Simulation summary

SnSeS, sheet, +0.75% biaxial strain in its plane by RPBE → conduction band minimum below the vacuum level 5.3 eV
BaSrTi2O6 in P4/mmm, +2.4% biaxial strain in the (110) plane by rigid-ion Morse (force field) → strain energy 9.336 meV atom⁻¹, mean biaxial stress (tension positive) 4.852 GPa
ordered NiP$_{0.5}$As$_{0.5}$ in Amm2, +4.5% uniaxial strain along [010] by PBEsol → maximum first-shell bond length around phosphorus 2.400 Å, ⟨ε$_{⊥}$⟩ -1.509 %
sodium vanadium oxide NaV$_{4}$O$_{10}$ in C2/m by PBE+U → maximum local spin moment 0.490 Bohr magnetons
Ce$_{3}$Sn intermetallic in Pm-3m by PBE → mean density of states in a window of roughly ±0.2 eV centred on E$_{F}$ 2.751 states/eV per atom, Fermi-surface average of v$_{F}$ 1.583 10⁵ m/s, spin polarisation near the Fermi level 32.32 %, maximum local spin moment 0.584 Bohr magnetons
GeC$_{2}$O$_{6}$ in C222 by PBE (remark: doubtful) → harmonic average of the effective mass of holes over crystal directions 2.385 m₀
W$_{4}$Mo$_{3}$ intermetallic in Fmm2, +1% uniaxial strain along [010] by rSCAN → mean atomic volume 16 Å³/atom
Ge2Si3C3Sn2 in P3m1 by rev-vdW-DF2 → cell length a 3.286 Å, lattice parameter c 17.83 Å, density 5.010 g/cc, average nearest-neighbour interatomic distance 2.085 Å
NbWS$_{2}$Se$_{2}$ in P3m1, -0.8% biaxial strain in the (0001) plane by PBE+D3(BJ) → cell length a 3.260 Å, lattice parameter c 12.33 Å, density 7.298 g/cc, average nearest-neighbour interatomic distance 2.473 Å, d$_{min}$(Se–first shell) 2.541 Å, maximum first-shell bond length around selenium 2.577 Å
fcc Co by PBEsol → bulk modulus K 249 GPa [experiment: bulk modulus 182 GPa (300 K)]
In$_{4}$SbN$_{3}$ in P-43m by r2SCAN+D3(BJ)-ATM → mean atomic volume 19 Å³/atom
bcc Li by PBE+D3 → mean atomic volume 19 Å³/atom [experiment: volume 21.61 Å³/atom (293 K, diffraction)]
ordered Ge$_{0.75}$Sn$_{0.25}$ in P-3m1 by PBEsol (remark: doubtful: it includes the strain energy of another functional's geometry) → enthalpy of formation 0.1 eV atom⁻¹
indium gallium aluminum nitride In$_{2}$GaAl$_{3}$N$_{6}$ in P3m1, at 10 GPa by PBE → harmonic average of the effective mass of holes over crystal directions 0.694 m₀
Ti$_{2}$HfCN$_{2}$ in Imm2 by PBEsol → mean atomic volume 10 Å³/atom
zirconium titanium molybdenum silicide ZrTiMo$_{2}$Si$_{8}$ in Pm by r2SCAN+rVV10 → mean density of states in a window of roughly ±0.4 eV centred on E$_{F}$ 0.375 states/eV per atom